DFT results

According to HSE06+D3(BJ), NbBrCl [P3m1, trigonal] (remark: doubtful: the cells may be in different spin or electronic states, so their differences needn't come from the stated change; without LO-TO splitting) has a highest phonon wavenumber at q = 0 (without LO–TO splitting) of 324 cm-1.

At the HSE06 level, VWMo₂Si₈ [P4/mmm, tetragonal] (remark: without LO-TO splitting) shows a highest phonon wavenumber at q = 0 (without LO–TO splitting) of 453 cm-1.

According to HSE06, PdIn₂ [I4/mcm, tetragonal] (-0.8% equibiaxial strain in (100)) (remark: without LO-TO splitting) has a highest phonon wavenumber at q = 0 (without LO–TO splitting) of 197 cm-1.

At the HSE12s level, CaMg [Pm-3m, cubic] (cell parameters taken from CaZn) (remark: without LO-TO splitting) shows a highest phonon wavenumber at q = 0 (without LO–TO splitting) of 261 cm-1.

According to LDA, In3P2As [I-4m2] (remark: without LO-TO splitting) has a highest phonon wavenumber at q = 0 (without LO–TO splitting) of 324 cm-1.

According to PBEsol+U, LiNO3 [R-3c] (remark: without LO-TO splitting) has a highest phonon wavenumber at q = 0 (without LO–TO splitting) of 1385 cm-1. Measurements on LiNO3 (R-3c) find a highest zone-centre phonon of 1385 cm⁻¹ (single crystal, polarized Raman spectroscopy).

According to r2SCAN, LaZrN2I [P21/m] (at 2 GPa) (remark: without LO-TO splitting) has a highest phonon wavenumber at q = 0 (without LO–TO splitting) of 676 cm-1.

At the HSE06+D3(BJ) level, TiNbSe₄ [P2/m, monoclinic] (+1% equibiaxial strain in (001)) (remark: without LO-TO splitting) shows a highest phonon wavenumber at q = 0 (without LO–TO splitting) of 337 cm-1.

At the PET-OMat-S (machine-learned potential) level, Al₆PAs₃Sb₂ [P3m1, trigonal] (remark: without LO-TO splitting) shows a highest phonon wavenumber at q = 0 (without LO–TO splitting) of 412 cm-1.

According to PBEsol, Pd₂AgSn₂ [P3m1, trigonal] (remark: without LO-TO splitting) has a highest phonon wavenumber at q = 0 (without LO–TO splitting) of 203 cm-1.

According to HSEsol+SOC, MgZnTe₂ [I-42d, tetragonal] (+1% (110) biaxial strain, out-of-plane dimension fixed) (remark: without LO-TO splitting) has a highest phonon wavenumber at q = 0 (without LO–TO splitting) of 257 cm-1.

According to HSE06, CaAs3 [C2/m] (remark: without LO-TO splitting) has a highest phonon wavenumber at q = 0 (without LO–TO splitting) of 261 cm-1.

At the Stillinger-Weber (force field) level, Cd₄SSeTe₂ [R3m, rhombohedral] (remark: without LO-TO splitting) shows a highest phonon wavenumber at q = 0 (without LO–TO splitting) of 343 cm-1.

At the PBEsol level, chalcopyrite silver thioaluminate (remark: without LO-TO splitting) shows a highest phonon wavenumber at q = 0 (without LO–TO splitting) of 435 cm-1.

At the PBEsol level, Pb₆S₅Se [C2/m, monoclinic] (remark: without LO-TO splitting) shows a highest phonon wavenumber at q = 0 (without LO–TO splitting) of 220 cm-1.

According to LDA, In₄GaP₅ [I-4, tetragonal] (remark: without LO-TO splitting) has a highest phonon wavenumber at q = 0 (without LO–TO splitting) of 361 cm-1.

According to vdW-DF3-opt2, Y₂AsN [P4/mmm, tetragonal] (10 GPa) (remark: without LO-TO splitting) has a highest phonon wavenumber at q = 0 (without LO–TO splitting) of 326 cm-1.

According to r2SCAN, MgYZn2Ga [I-4m2] (on the lattice of MgYZn2Pb) (remark: without LO-TO splitting) has a highest phonon wavenumber at q = 0 (without LO–TO splitting) of 226 cm-1.

At the MACE-MPA-0 (machine-learned potential) level, LaPdGeP [P4/nmm, tetragonal] (remark: without LO-TO splitting) shows a highest phonon wavenumber at q = 0 (without LO–TO splitting) of 357 cm-1.

According to PBEsol, ZrWV₄ [F-43m, cubic] (remark: without LO-TO splitting) has a highest phonon wavenumber at q = 0 (without LO–TO splitting) of 353 cm-1.

According to r2SCAN, γ-tellurium(IV) oxide (uniaxially strained by -1.2% along [100]) (remark: without LO-TO splitting) has a highest phonon wavenumber at q = 0 (without LO–TO splitting) of 812 cm-1. Experimentally, unstrained TeO2 (P43212) has a highest zone-centre phonon of 786 cm⁻¹ (single crystal, 85 K, Raman scattering).

According to MACE-MPA-0 (machine-learned potential), Ir2CuZn5 [I4/mmm] (remark: without LO-TO splitting) has a highest phonon wavenumber at q = 0 (without LO–TO splitting) of 217 cm-1.

At the MACE-MPA-0 (machine-learned potential) level, La₁₀MgCd [I4/mmm, tetragonal] (remark: without LO-TO splitting) shows a highest phonon wavenumber at q = 0 (without LO–TO splitting) of 189 cm-1.

At the PBEsol level, MgCd2Zn3S6 [Pmm2] (remark: without LO-TO splitting) shows a highest phonon wavenumber at q = 0 (without LO–TO splitting) of 393 cm-1.